Simulation summary

BaLa2MgO5 in I4/mcm | HSE06 | calculated minimum direct energy gap: 4.98 eV
FeIrO4 in Cmmm | HSE06 | calculated minimum direct energy gap: 1.33 eV
Ag2InAlTe4 in I-4 | HSE06 | calculated minimum direct energy gap: 1.52 eV
VTe4 in P4/mcc | HSE06 | calculated minimum direct energy gap: 0.64 eV
MoSb2O4(TeO3)2 in C2/c | HSE06 | calculated minimum direct energy gap: 3.50 eV
ordered Hg0.25Cd0.75Se in Pmn21 | HSE06 | calculated minimum direct energy gap: 1.14 eV | calculated band gap with SOC: 1.01 eV
lithiotantite (LiTa3O8) | HSE06 | calculated minimum direct energy gap: 5.33 eV | calculated band gap with SOC: 5.23 eV | D_calc: 8.18 g/cm^3 | formation energy with respect to competing phases: -6 meV/atom
Mg2CdTeO6 in R3 | HSE06 | calculated minimum direct energy gap: 4.01 eV | D_calc: 5.58 g/cm^3 | formation energy with respect to competing phases: 28 meV/atom
Sr4Sb2Te in I-42d | HSE06 | calculated minimum direct energy gap: 2.00 eV | calculated band gap with SOC: 1.79 eV | D_calc: 4.80 g/cm^3 | formation energy with respect to competing phases: -23 meV/atom
Bi6O8S in R-3 | HSE06 | calculated minimum direct energy gap: 3.18 eV | calculated band gap with SOC: 2.64 eV
ZnIn2GeN4 in I-42m | HSE06 | calculated minimum direct energy gap: 1.58 eV | D_calc: 6.59 g/cm^3 | formation energy with respect to competing phases: 84 meV/atom
Bi3InSi6O18 in P3 | r2SCANh | calculated minimum direct energy gap: 4.09 eV | calculated band gap with SOC: 3.90 eV | D_calc: 5.32 g/cm^3 | formation energy with respect to competing phases: 54 meV/atom
fergusonite YNbO4 in C2/c | HSE06 | calculated minimum direct energy gap: 5.37 eV | calculated band gap with SOC: 5.21 eV [experiment: band gap = 4.56 eV (monoclinic fergusonite, powder, 300 K, diffuse reflectance), band gap = 4.55 eV (monoclinic fergusonite, powder, UV-vis diffuse reflectance)]
La2MgSnO6 in P21/c | HSE06 | calculated minimum direct energy gap: 6.12 eV
La3MnGaSe7 in P63 | HSE06 | calculated minimum direct energy gap: 2.83 eV | calculated band gap with SOC: 2.60 eV
NaCuSe in P4/nmm | r2SCANh | calculated minimum direct energy gap: 1.22 eV | D_calc: 4.90 g/cm^3 | formation energy with respect to competing phases: 12 meV/atom
SrMg2As2 in P-3m1 | HSE06 | calculated minimum direct energy gap: 2.38 eV
Sr3MgTa2O9 in P-3m1 | HSE06 | calculated minimum direct energy gap: 5.12 eV
Sr5Mo2N7 in P-1 | HSE06 | calculated minimum direct energy gap: 2.10 eV | calculated band gap with SOC: 2.09 eV
BeSnSb2 in I-42d | HSE06 | calculated minimum direct energy gap: 0.79 eV | calculated band gap with SOC: 0.33 eV
Zn3(AsO4)2 in P21/c | HSE06 | calculated minimum direct energy gap: 4.51 eV | calculated band gap with SOC: 4.35 eV
Bi16SnO19(SO3)7 in P1 | HSE06 | calculated minimum direct energy gap: 3.75 eV | calculated band gap with SOC: 3.08 eV | D_calc: 7.54 g/cm^3 | formation energy with respect to competing phases: 90 meV/atom
CaZnO2 in Pnma | r2SCAN+rVV10 | calculated minimum direct energy gap: 2.67 eV
Bi3SbTe6 in P21/m | HSE06 | calculated minimum direct energy gap: 1.00 eV